First-principles data

SevenNet-l3i5+D3(BJ) (machine-learned potential) gives ZrGe3O8 [C222, #21] an average volume per atom of 12 Å^3/atom.
Experimentally, NbPO5 (Pnma) has a = 11.304, b = 5.316, c = 6.64 Å (diffraction, on the paper's own axes). PBEsol gives orthorhombic NbPO5 (under uniaxial strain of +1% in the [100] direction) a unit cell dimension a of 11.45 Å, a unit cell dimension b of 5.362 Å, a lattice parameter c of 6.694 Å, a calculated density of 3.295 g/cm^3, an average distance from each atom to its closest neighbor of 1.637 Å and a shortest P–neighbor distance in the first coordination shell of 1.529 Å.
MACE-MPA-0 (machine-learned potential) gives RuAl2 [I4/mmm, #139] (under uniaxial strain of -0.5% in the [100] direction) a ΔE vs. the undeformed cell of 0.220 meV per atom and a uniaxial normal stress (compression negative) of -1.037 GPa.
r2SCAN predicts that YAl3 [Fm-3m, #225] has a DOS within ~0.2 eV of EF of 0.549 states/eV per atom.
BLYP+D3 predicts that a sheet of Sb2S3 (+1% biaxial strain in its plane) has an E_vac − E_CBM of 4.7 eV.
PBEsol predicts that ordered Hf0.75Zr0.25O2 [I-42m, #121] has a calculated density of 9.610 g/cm^3, an average distance from each atom to its closest neighbor of 2.059 Å, a unit cell dimension a of 5.036 Å, a lattice parameter c of 10.29 Å and a mean distance d_avg of the 4 nearest atoms from the Zr site of 2.076 Å.
rev-vdW-DF2 predicts that VPtSe2Te2 [P2/m, #10] has a calculated density of 7.728 g/cm^3, an average distance from each atom to its closest neighbor of 2.596 Å, a unit cell dimension a of 5.778 Å, a unit cell dimension b of 3.667 Å, a lattice parameter c of 6.692 Å and a lattice parameter β (conventional cell) of 92.55 degrees.
LDA predicts that CdMnTi2O6 [R3, #146] ((0001) plane strained biaxially by +1.5%) has a maximum spin magnetic moment on a single atom of 4.643 μ_B.
GW (G₀W₀@PBE) predicts that NaO [Immm, #71] (under biaxial strain of -3.6% in the (010) plane, other dimensions fixed) has a calculated minimum direct band gap of 5.456 eV.
PBE predicts that V6FeNi [Pm-3, #200] has an average volume per atom of 13 Å^3/atom.
When CuCrO2 (R-3m) is measured, the volume is 10.91 Å³/atom (diffraction). PBE gives delafossite CuCrO2 (remark: not the ground state) an average volume per atom of 11 Å^3/atom.
PBEsol predicts that a sheet of SnS2 (+0.75% biaxial strain in its plane) has a ΔE vs. the undeformed cell of 1.136 meV per atom and an average in-plane stress (tensile positive) of 0.674 N/m.
PBEsol predicts that ordered Sn0.5Ge0.5O2 [Cmmm, #65] ((001) plane strained biaxially by +1.5%) has a ΔE vs. the undeformed cell of 4.434 meV per atom and a mean in-plane normal stress in the tension-positive convention of 4.616 GPa.
PET-OMat-S (machine-learned potential) gives InGaAlSb3 [P3m1, #156] a formation energy of -0.1 eV atom⁻¹.
PBE gives TaNbN2 [Pmm2] a formation energy of -1.2 eV atom⁻¹.
GFN1-xTB (tight binding) predicts that Ge3C [P3m1, #156] ((10-10) plane strained biaxially by +1.2%) has an average volume per atom of 19 Å^3/atom.
LDA predicts that K2PtSeS [Pmmm] (-2.4% biaxial strain in the (001) plane, other dimensions held) has a calculated bandgap of 0.9 eV.
SevenNet-0+D3(BJ) (machine-learned potential) predicts that ordered Ga0.5Al0.5N [P3m1, #156] (P3m1 chemical order, 38% hetero-pairs) has a formation energy of -1.1 eV atom⁻¹.
PBE0 predicts that LaScB2O6 [R-3, #148] (under uniaxial strain of -0.75% in the [11-20] direction) has a calculated bandgap of 7.5 eV.
LDA gives ordered Si0.5Ge0.25Sn0.25 [R3m, #160] ((10-10) plane strained biaxially by +3%) a DOS within ~0.2 eV of EF of 0.083 states/eV per atom.
In experiments on GeSe (Pnma) at ambient pressure, the density is 5.6 g/cm³. In experiments on GeSe (high-temperature cubic B1, Fm-3m) at ambient pressure, a = 5.73 Å. PBEsol gives rock-salt GeSe [Fm-3m] (at 4 GPa) a unit cell dimension a of 5.456 Å, a calculated density of 6.200 g/cm^3, an average distance from each atom to its closest neighbor of 2.728 Å, a shortest Ge–neighbor distance in the first coordination shell of 2.728 Å, a distance from germanium to the furthest atom in its first coordination sphere of 2.728 Å and a ΔV/V0 of -5.161 %.
PBE gives full-Heusler TaFe2Al [Fm-3m] an average volume per atom of 13 Å^3/atom.
PBEsol predicts that TiW3Al2C2 [P-3m1, #164] (P-3m1 chemical order, 17% hetero-pairs) has a bulk modulus B0 of 207 GPa.
PBE gives Sr2TiPbO6 [P4/mmm] (at 6 GPa) a unit cell dimension a of 4.073 Å, a lattice parameter c of 8.096 Å, a calculated density of 6.507 g/cm^3, an average distance from each atom to its closest neighbor of 2.140 Å, a shortest Pb–neighbor distance in the first coordination shell of 2.037 Å and a distance from lead to the furthest atom in its first coordination sphere of 2.159 Å.